Simulation summary

Compound & Space group & System & Functional & Remark & Mean atomic volume [A^3/atom] & experiment \\
\hline
RuNiSi$_4$ & #12 & - & PET-OMat-S (machine-learned potential) & - & 14.0 & - \\
TaC & F-43m & - & PET-MAD-S 1.6 (machine-learned potential) & - & 14.0 & TaC (Fm-3m): volume 11.04 Å³/atom (diffraction) \\
LuCu$_6$Al$_6$ & #71 & (001) biaxial strain, ε = -0.8% & DFT-PBE & - & 14.4 & - \\
Al$_2$NP & #187 & - & PBE+D3(BJ) & doubtful: it relaxed to a cell whose proportions differ from the given one's by over 8% & 19.3 & - \\